Computed values

A-type O3Y2 by PBE → computed smallest direct gap 4.696 eV [experiment: O3Y2 (bixbyite, Ia-3): band gap 5.5 eV]
MgZnO2 in R-3m, +4.5% biaxial strain in the (0001) plane, other dimensions held by HSE06@PBE → computed smallest direct gap 3.956 eV [experiment: MgZnO2 (alloy, P63mc): band gap 4.5 eV (film)]
rock-salt ClLi by TASK → computed smallest direct gap 9.681 eV [experiment: band gap 9.4 eV]
GeNiTi half-Heusler, under 3 GPa by PBE0 → computed smallest direct gap 2.537 eV
B1 PbS, under biaxial strain of +1.5% in the (001) plane by PBE → computed smallest direct gap 0.515 eV [experiment: unstrained PbS (rocksalt, Fm-3m): smallest direct gap 0.41 eV (300 K, direct)]
wurtzite MgO in P63mc, on the lattice of ZnO by LDA → computed smallest direct gap 3.547 eV [experiment: unstrained MgO (Fm-3m): band gap 7.8 eV]
HfSiC2 in P3m1 by HSE06@PBE → computed smallest direct gap 2.110 eV
AlInN2 in R3m, #160, under biaxial strain of +0.8% in the (0001) plane by HSE06@PBE → computed smallest direct gap 1.914 eV [experiment: Al0.5In0.5N (alloy, wurtzite, P63mc): optical gap 2.56 eV (film, sputtered on sapphire, degenerate n-type 10^20-10^21 cm-3, Burstein-Moss shifted)]
CGe in R-3m, #166 by HSE06@PBE → computed smallest direct gap 2.650 eV
vacancy-ordered double perovskite Cl6Rb2Sn in Fm-3m, #225, under 0.5 GPa by HSE06@PBE → computed smallest direct gap 3.823 eV [experiment: Cl6Rb2Sn (Fm-3m) at ambient pressure: optical gap 4.42 eV (powder, diffuse reflectance)]
half-Heusler HfPtGe in F-43m, +1% biaxial strain in the (110) plane by r2SCAN → computed smallest direct gap 1.437 eV
antifluorite Li2S by HSE06 → computed smallest direct gap 5.465 eV
SeZn, uniaxial strain ε = -1.6% along [001] by HSE06 → computed smallest direct gap 2.483 eV [experiment: unstrained SeZn (F-43m): band gap 2.69 eV (direct)]
zinc-blende GeSi in F-43m, #216 by PBE0 → computed smallest direct gap 3.422 eV
B3 AlP, under biaxial strain of +0.5% in the (001) plane by PBE → computed smallest direct gap 3.154 eV [experiment: unstrained AlP (F-43m): smallest direct gap 3.55 eV (300 K)]
CSi in P3m1, #156, under biaxial strain of +0.75% in the (0001) plane by GW (G0W0@PBE) → computed smallest direct gap 3.173 eV [experiment: unstrained CSi (3C, F-43m): smallest direct gap 6.0 eV (298 K)]